## ordered Hg0.5Zn0.5Se in R3m, Al(Hg), -1% biaxial strain in the (0001) plane (cubic {111}), 1 in 7 substituted
PW91 results
remark: doubtful
substitutional energy: -1.00 eV

## ordered Hf0.25Ti0.5Zr0.25O2 in Amm2
PET-MAD-S 1.6 (machine-learned potential) results
remark: doubtful: the cell and its end members may not have kept one structure
excess enthalpy over a mechanical mixture of Amm2 Hf3ZrO8 and Amm2 Ti3ZrO8: 49.84 meV atom⁻¹

## w-BN in P63mc, Ti substituting for B, 1 in 24
PBEsol results
remark: doubtful
net spin magnetisation per cell: 1 μ_B

## Cd8Te3Se5 in Cm
PW91 results
remark: doubtful: it includes the strain energy of another functional's geometry
excess enthalpy over a mechanical mixture of P63mc CdTe and P63mc CdSe: 9.743 meV atom⁻¹

## SnTiO4 in I-4m2, (100)-oriented surface, 7.8 Å thick
PBE results
γ_surf: 0.60 J/m²

## Bi2Te2Se, free-standing 2D crystal
PBEsol results
remark: doubtful
ionization energy: 5.87 eV

## NiCo3Si8 in I4/mmm, Fe(Ni), 1/4 substitution
PBEsol results
remark: doubtful: it includes the strain energy of another functional's geometry
substitutional energy: 0.43 eV

## HfO2 in P-3m1, free-standing 2D crystal, 2-layer-thick film
PBE+D3(BJ) results
energy of cleavage: 0.35 J/m²

## GaP, (110)-oriented surface, 3.8 Å thick
rSCAN results
ionization energy: 5.95 eV
measured: ionisation energy = 6.01 eV ((110) face)

## 1T-TaS2 in P-3m1, sheet, 4 layers
r2SCAN+D3(BJ) results
work function: 5.13 eV
measured: TaS2 (P-3m1): work function = 5.2 eV

## NbW2MoS8 in Pmm2, Br substituting for S (next to 2 Mo and 1 W), 1 in 32
r2SCAN+D3(BJ) results
substitutional energy: 0.75 eV

## Cu4OS in P-43m, (110)-oriented surface, 9.6 Å thick
PBE+U results
γ_surf: 0.55 J/m²